Calculations on Ca$_{3}$Ag$_{2}$Cl$_{8}$ [#166] with PBEsol ΔSCF, scaled to measurement (remark: in a strongly distorted host) yield a position of the lowest-energy 4f-5d absorption band of trivalent cerium of 3.48 eV and an emission energy E$_{em}$ of the 5d → 4f transition of Ce³⁺ of 3.21 eV.